PbCl2-type EuCl₂ / DFT (PBE) / cell volume per atom 26 A^3/atom
SrSn₂Se₄ in Cmc2₁ / DFT (PBE) / cell volume per atom 28 A^3/atom; vs measured: SrSn2Se4 (Fdd2): volume = 28.99 Å³/atom (293 K, diffraction)
NaMnF₄ in C2/m, compare: structure / DFT (PBE) / volume per atom (PBE) 13.88 A^3/atom / formation energy ΔEf at the Perdew–Burke–Ernzerhof level -2.588 eV per atom / max. atomic moment μ_max (PBE) 3.14 μ_B; vs measured: NaMnF4 (P21/c): volume = 12.78 Å³/atom (diffraction)
Ni₂PdO₆ in P3̄1m / r2SCAN+rVV10 / ΔHf -0.8 eV per atom
MgHAsO₄ in Pm / r2SCAN meta-GGA / ρ 4.52 g/cm3 / energy above the lowest-energy combination of other phases 107 meV/atom / cohesive energy Ec 4.35 eV per atom
RbAu₃Te₂ in P3̄m1 / HSE06 hybrid DFT / calculated smallest valence-to-conduction band separation at the same k-point 2.52 eV
RbCo₂F₆ in P4/nmm / r2SCAN+U / calculated smallest valence-to-conduction band separation at the same k-point 2.13 eV
SnBiAsTe in F4̄3m / r2SCAN+rVV10 / ρ 7.65 g/cm3 / energy above the lowest-energy combination of other phases 30 meV/atom / cohesive energy Ec 3.03 eV per atom / DOS(EF) 0.03 per eV per atom
γ-CoV₂O₆ / r2SCAN+U (remark: the magnetic order is undecided) / magnetic moment per atom 0.3 Bohr magnetons per atom; vs measured: saturation moment per atom = 0.3222 μB (powder, in a saturating field, 2 K, magnetisation isotherm)
PdSe2 in C2/c / HSE06 hybrid DFT / calculated band gap 0.0 eV; vs measured: PdSe2 (Pbca): band gap = 0.4 eV (powder, resistivity)
Ti₃Nb₃Sn₂ in R32 / DFT (PBE) / calculated band gap 0.0 eV
V₂CAs in P6₃/mmc / DFT (PBE) / ΔHf -0.5 eV per atom
YNi₃Sn₂ in P6/mmm / r2SCAN meta-GGA / ρ 7.96 g/cm3 / energy above the lowest-energy combination of other phases 140 meV/atom / cohesive energy Ec 4.41 eV per atom / DOS(EF) 0.53 per eV per atom
NbCuAl in Imma / r2SCAN meta-GGA / calculated band gap 0.0 eV
BaMnO₂ in P2₁/c / r2SCAN+U / ρ 5.46 g/cm3 / energy above the lowest-energy combination of other phases 23 meV/atom
Al₃O₃N in R3̄m / r2SCAN meta-GGA / ρ 3.74 g/cm3 / energy above the lowest-energy combination of other phases 57 meV/atom / cohesive energy Ec 6.21 eV per atom; vs measured: Al3O3N (cubic, Fd-3m): density = 3.78 g/cm³ (calculated from lattice parameter)
EuB₂O₂F₄ in P1 / r2SCAN meta-GGA / cell volume per atom 11 A^3/atom
Fe₄Rh₃Ir in Im3̄m / r2SCAN meta-GGA / site magnetic moment (max.) 3.41 μ_B / spontaneous magnetization 1.90 T / Fermi-level spin polarization magnitude 81 % / E(lowest non-FM order) − E(FM) 6.9 meV per magnetic atom
CsBaSb in P4/nmm / r2SCAN meta-GGA / magnetic moment per atom 0.0 Bohr magnetons per atom
ScP3O9 in R32 / r2SCAN meta-GGA / calculated smallest valence-to-conduction band separation at the same k-point 6.24 eV
MnF₄ in I4₁md / r2SCAN meta-GGA / ΔHf -2.6 eV per atom; vs measured: MnF4 (phase not stated): formation enthalpy = -1108 kJ/mol (298 K)
MgAl₂H₈ in P2 / G0W0 from r2SCAN / offset of the lowest direct bandgap above the fundamental bandgap in one-shot GW before excitonic corrections 0.10 eV
Cr2O3 in C2/c / r2SCAN+U / ΔHf -2.3 eV per atom; vs measured: Cr2O3 (R-3c): formation enthalpy = -270 kcal/mol, or -2.342 eV/atom (298 K)
PbSnO₃ in R3̄ / r2SCAN+rVV10 / compression modulus 48 GPa